| Compound | Symmetry | Case | Functional | Remark | Result | experiment |
|---|---|---|---|---|---|---|
| tetragonal SiS2 | I-42d | - | DFT (LDA) | - | arithmetic mean of the Voigt and Reuss shear moduli 22.47 GPa; E_Hill 55.57 GPa; C11 65.44 GPa; C12 0.48 GPa; C13 39.90 GPa | - |
| MgZnSe2 | P3m1 | - | MACE-MPA-0 (machine-learned potential) | without LO-TO splitting | highest Γ-point phonon frequency 306 cm^-1 | - |
| BaTeO4 | No. 216 | - | MACE-MPA-0 (machine-learned potential) | - | mean atomic volume 21.8 Å³/atom | BaTeO4 (P21/c): volume = 16.71 Å³/atom (295 K, diffraction) |
| ordered Hf0.8Ti0.2Si | No. 71 | - | DFT-r2SCAN | - | mean atomic volume 18.6 Å³/atom | - |
| W-Re compound WRe7 | No. 47 | +1.5% uniaxial strain along [100] | DFT-PBEsol | - | mean atomic volume 14.9 Å³/atom | - |
| Bi-Pd compound BiPd | No. 194 | - | WC | - | density of states N(E) averaged over approximately E_F ± 0.2 eV 0.491 states/eV per atom; mean Fermi velocity ⟨v_F⟩ 8.469 10⁵ m/s | - |
| h-BN | P63/mmc | at 4.5 GPa | DFT (LDA) | - | mean atomic volume 8.0 Å³/atom | BN (P63/mmc) at ambient pressure: volume = 9.04 Å³/atom (diffraction) |
| tantalum molybdenum carbide (Ta4MoC5) | No. 166 | -0.75% biaxial strain in the (10-10) plane | DFT-PBEsol | - | strain component in the direction normal to (10-10) 0.517 % | - |
| palladium platinum nickel silicide (Pd2PtNiSi4) | No. 6 | - | SevenNet-0 (machine-learned potential) | - | bulk modulus K 145 GPa | - |
| Nb5MoCN5 | No. 156 | at 8 GPa | revTPSS | - | calculated VBM–CBM gap 0.00 eV | - |
| AlInPSb | No. 25 | - | DFT-PBE | - | arithmetic mean of the Voigt and Reuss shear moduli 29.51 GPa; E_Hill 75.07 GPa; ν_VRH 0.272; empirically estimated Vickers hardness 4.457 GPa; polycrystalline longitudinal sound velocity 4.629 km s⁻¹ | - |
| ordered Zr0.5Hf0.5N | No. 59 | -2.25% uniaxial strain along [010] | DFT-PBE | - | maximum distance from Zr to its first-shell neighbors 2.300 Å; strain averaged over the two transverse directions 0.427 % | - |
| potassium sodium nickel fluoride (KNa3Ni4F12) | No. 6 | - | PBE+U | - | maximum atom-resolved spin moment 1.830 μB | - |
| ZrHfO4 | P-4m2 | - | PET-MAD-S 1.6 (machine-learned potential) | without LO-TO splitting | highest Γ-point phonon frequency 667 cm^-1 | - |
| NaCl-type ZnS | - | - | PBE+D3(BJ) | doubtful: it includes the strain energy of another functional's geometry | ΔE relative to P63mc 242.6 meV/atom | - |
| Co-Pd compound CoPd | No. 156 | -2.4% uniaxial strain along [0001] | EAM (force field) | - | mean atomic volume 13.0 Å³/atom | - |
| rock-salt AlAs | - | - | rSCAN | - | density of states N(E) averaged over approximately E_F ± 0.2 eV 0.351 states/eV per atom; mean Fermi velocity ⟨v_F⟩ 7.464 10⁵ m/s | - |
| Sr2MgWO6 | I4/m | -2% biaxial strain in the (001) plane | DFT-PBE | doubtful | orientationally averaged effective hole mass (harmonic average) 2.237 mₑ | - |
| Cd2Sb2Te5 | P-3m1 | +2.25% uniaxial strain along [11-20] | PBE+D3(BJ) | - | unit-cell parameter a 4.286 Å; cell length c 16.46 Å; mass density 6.914 g cm⁻³; average nearest-neighbor distance ⟨d_NN⟩ 2.989 Å; minimum first-shell coordination distance d_min of Cd 2.982 Å; maximum distance from Cd to its first-shell neighbors 3.029 Å | - |
| MoSSe | No. 156 | - | GFN1-xTB (tight binding) | doubtful: it relaxed to a cell whose proportions differ from the given one's by over 8% | mean atomic volume 19.0 Å³/atom | - |
| lead titanium oxide (PbTiO4) | No. 65 | +2.4% biaxial strain in the (001) plane, other dimensions held | DFT-PBEsol | - | CBM effective mass 0.26 mₑ | - |
| InMgP2C2 | No. 25 | - | PET-MAD-S 1.6 (machine-learned potential) | - | min. optical phonon freq. at Γ (imag. as negative) -35.67 cm^-1 | - |
| aluminum scandium indium nitride (Al2ScIn3N6) | No. 5 | - | DFT-PBEsol | - | mean atomic volume 11.0 Å³/atom | - |
| lead cadmium sulfide (PbCdS2) | No. 8 | -2.25% uniaxial strain along [001] | DFT-PBE | - | maximum distance from Pb to its first-shell neighbors 3.015 Å; strain averaged over the two transverse directions 0.779 % | - |